Simulation summary

Cu2MgSiSeS3 [Pmn21] by r2SCAN meta-GGA → mean atomic volume 19.3 Å3/atom
RbBS2 [R-3c] by r²SCAN+rVV10 → mean atomic volume 26.5 Å3/atom; vs lab value: volume = 26.48 Å³/atom (diffraction)
NdNiGe3 [Cmmm] by r²SCAN+rVV10 → mean atomic volume 18.5 Å3/atom
Pt7InSi2 [I4/mmm] by r2SCAN meta-GGA → mean atomic volume 15.7 Å3/atom